DFT results

In2Ga3AlN6 (space group P3m1), +0.8% biaxial strain in the (11-20) plane / GFN1-xTB (tight binding) / average volume per atom 14.4 A^3/atom
tetragonal MnSe (space group #119), +2% biaxial strain in the (110) plane / GGA-PBE / average volume per atom 24.7 A^3/atom [measured: unstrained MnSe (P63mc): volume = 24.70 Å³/atom (diffraction)]
rhombohedral GaInPAs (space group #160), +1.2% biaxial strain in the (0001) plane / MACE-MPA-0 (machine-learned potential) / average volume per atom 25.7 A^3/atom
monoclinic In3P2As (space group #8), -2% biaxial strain in the (001) plane / GGA-PBE / average volume per atom 27.1 A^3/atom